First-principles data

Compound & Space group & Case & Method & Remark & Result & observed \\
\hline
WV2O6 & C2 & - & PBEsol & not the ground state & average DOS within approximately ±0.2 eV of the Fermi level 0.411 states/eV per atom; spin polarization ratio near the Fermi energy 56.94 %; largest on-site spin moment 1.277 Bohr magnetons & WV2O6 (P42/mnm): ordered moment 0.9 μB (for V, neutron powder diffraction) \\
Fe4CoZn5 & P4/mmm & - & PBEsol+SOC & - & average DOS within approximately ±0.2 eV of the Fermi level 0.738 states/eV per atom; largest on-site spin moment 2.302 Bohr magnetons; largest orbital moment magnitude on any atom 0.076 Bohr magnetons & - \\
NiFe3O6 & Cmmm & -4.5% uniaxial strain along [001], other dimensions held & HSE06 & - & average DOS within approximately ±0.2 eV of the Fermi level 0.097 states/eV per atom; spin polarization ratio near the Fermi energy -66.18 %; largest on-site spin moment 4.070 Bohr magnetons; strain energy E$_s$ 24.99 meV/atom; axial stress under uniaxial loading (tensile positive) -17.77 GPa & - \\
Au$_2$TiHf & C2/m & +2.4% uniaxial strain along [100] & HISS & - & average DOS within approximately ±0.2 eV of the Fermi level 0.283 states/eV per atom; spin polarization ratio near the Fermi energy -5.32 %; largest on-site spin moment 1.380 Bohr magnetons & - \\
AlCu$_2$Ca & R$\bar{3}$m & - & HSE12s & - & average DOS within approximately ±0.2 eV of the Fermi level 0.360 states/eV per atom; ⟨v$_F$⟩ 8.674 10⁵ m/s & - \\
NiCo$_8$ & I4/mmm & - & HSE06 & - & average DOS within approximately ±0.2 eV of the Fermi level 0.401 states/eV per atom; spin polarization ratio near the Fermi energy -49.57 %; largest on-site spin moment 2.030 Bohr magnetons & - \\
Pt$_2$Ag$_7$ & I4/mmm & - & PBEsol & doubtful & average DOS within approximately ±0.2 eV of the Fermi level 0.367 states/eV per atom & - \\
Cu$_4$BaP$_2$ & R$\bar{3}$m & -3% biaxial strain in the (0001) plane & BEEF-vdW & - & average DOS within approximately ±0.2 eV of the Fermi level 0.306 states/eV per atom & - \\
B2 IrAl & Pm-3m & -0.75% uniaxial strain along [001] & OFR2 & doubtful: the average over energy may be far from the value at the Fermi level itself, and can even change the other way & average DOS within approximately ±0.2 eV of the Fermi level 0.324 states/eV per atom & - \\
Al$_4$Ir$_5$Mn & P4/mmm & - & OFR2 & - & average DOS within approximately ±0.2 eV of the Fermi level 0.227 states/eV per atom; spin polarization ratio near the Fermi energy 54.27 %; largest on-site spin moment 3.732 Bohr magnetons & - \\
Ag$_5$Cu & Cmmm & -3% biaxial strain in the (001) plane & r2SCAN & doubtful: the k-mesh, or the interpolation on it, may be too coarse & average DOS within approximately ±0.2 eV of the Fermi level 0.263 states/eV per atom & - \\
HfVCrN$_3$ & P3m1 & - & PBEsol & - & average DOS within approximately ±0.2 eV of the Fermi level 0.467 states/eV per atom; spin polarization ratio near the Fermi energy -0.65 %; G$_{VRH}$ 159.3 GPa; polycrystalline Young's modulus (Hill) 400.1 GPa; elastic stiffness coefficient c$_{11}$ 502.2 GPa; elastic stiffness coefficient c$_{12}$ 167.3 GPa & - \\
ZnPdU & P$\bar{6}$2m & - & optB88-vdW+SOC & not the ground state & average DOS within approximately ±0.2 eV of the Fermi level 1.673 states/eV per atom; largest on-site spin moment 1.807 Bohr magnetons; largest orbital moment magnitude on any atom 1.576 Bohr magnetons & - \\
bcc indium metal & - & - & r2SCAN & - & average DOS within approximately ±0.2 eV of the Fermi level 0.437 states/eV per atom; ⟨v$_F$⟩ 15.88 10⁵ m/s; elastic stiffness coefficient c$_{11}$ 37.56 GPa; elastic stiffness coefficient c$_{12}$ 42.54 GPa; elastic stiffness coefficient c$_{44}$ 6.81 GPa & - \\
Hf5AlRh4 & P4/mmm & at 1.5 GPa & BEEF-vdW & - & average DOS within approximately ±0.2 eV of the Fermi level 0.803 states/eV per atom & - \\
NdPt$_{2}$Si$_{2}$ & I4/mmm, #139 & - & PBEsol & - & average DOS within approximately ±0.2 eV of the Fermi level 1.554 states/eV per atom; spin polarization ratio near the Fermi energy 49.20 %; largest on-site spin moment 2.991 Bohr magnetons & - \\
Sn$_4$NiPd & P4/mmm & - & rSCAN & - & average DOS within approximately ±0.2 eV of the Fermi level 0.390 states/eV per atom & - \\
CuIr$_3$Ti$_2$Si$_4$ & P$\bar{4}$m2 & on the lattice of Zr2Ir3CuSi4 & HSEsol & - & average DOS within approximately ±0.2 eV of the Fermi level 0.336 states/eV per atom & - \\
Ni$_2$Fe$_2$Mn$_3$ & Imm2 & at 15 GPa & HSE06 & - & average DOS within approximately ±0.2 eV of the Fermi level 0.262 states/eV per atom; spin polarization ratio near the Fermi energy -30.68 %; largest on-site spin moment 3.607 Bohr magnetons & - \\
Ta3Ti5 & R32 & on the lattice of Ta3W5 & PBEsol & - & average DOS within approximately ±0.2 eV of the Fermi level 1.421 states/eV per atom & - \\
HfCo8 & I4/mmm & - & r2SCAN & - & average DOS within approximately ±0.2 eV of the Fermi level 0.770 states/eV per atom; spin polarization ratio near the Fermi energy -72.24 %; largest on-site spin moment 1.781 Bohr magnetons & - \\
SnZrHfSe$_6$ & P3m1 & - & optB88-vdW & - & average DOS within approximately ±0.2 eV of the Fermi level 0.392 states/eV per atom & - \\
Mo$_5$Nb$_4$Ti & P4/mmm & - & HSE06 & doubtful & average DOS within approximately ±0.2 eV of the Fermi level 0.668 states/eV per atom & - \\
dicopper telluride & Cmcm & +2% biaxial strain in the (010) plane & LDA & - & average DOS within approximately ±0.2 eV of the Fermi level 0.412 states/eV per atom & - \\
MnIr$_5$Ta$_2$ & Amm2 & - & vdW-DF-cx & - & average DOS within approximately ±0.2 eV of the Fermi level 0.584 states/eV per atom; spin polarization ratio near the Fermi energy -16.59 %; largest on-site spin moment 2.560 Bohr magnetons & - \\
BiIn$_2$Cu & R3m & at 1.5 GPa & OFR2 & - & average DOS within approximately ±0.2 eV of the Fermi level 0.438 states/eV per atom; ⟨v$_F$⟩ 8.973 10⁵ m/s & - \\
B19 PtTi & - & +4.5% uniaxial strain along [010] & SG4 & - & average DOS within approximately ±0.2 eV of the Fermi level 1.203 states/eV per atom; ⟨v$_F$⟩ 2.697 10⁵ m/s; strain energy E$_s$ 27.63 meV/atom; axial stress under uniaxial loading (tensile positive) 11.55 GPa & - \\
Zr6IrSb2 & P-62m & -2.4% biaxial strain in the (0001) plane & PBEsol & - & average DOS within approximately ±0.2 eV of the Fermi level 0.955 states/eV per atom; strain energy E$_s$ 17.88 meV/atom; average of the two in-plane principal stresses (tension taken as positive) -5.439 GPa & - \\
Re3FePdNi3 & P4mm & on the lattice of Co3FePdNi3 & PBEsol & - & average DOS within approximately ±0.2 eV of the Fermi level 0.869 states/eV per atom; spin polarization ratio near the Fermi energy -6.61 %; largest on-site spin moment 2.295 Bohr magnetons & - \\
AuV$_4$AsO$_2$ & P$\bar{6}$m2 & on the lattice of Ti4AuAsO2 & TASK & - & average DOS within approximately ±0.2 eV of the Fermi level 1.089 states/eV per atom & - \\
ZrPtSe3Te & Cm & at 1.5 GPa & HSE06 & - & average DOS within approximately ±0.2 eV of the Fermi level 0.097 states/eV per atom & - \\
SnZnTa$_4$C$_2$ & P$\bar{6}$m2 & - & r2SCAN & - & average DOS within approximately ±0.2 eV of the Fermi level 0.504 states/eV per atom & - \\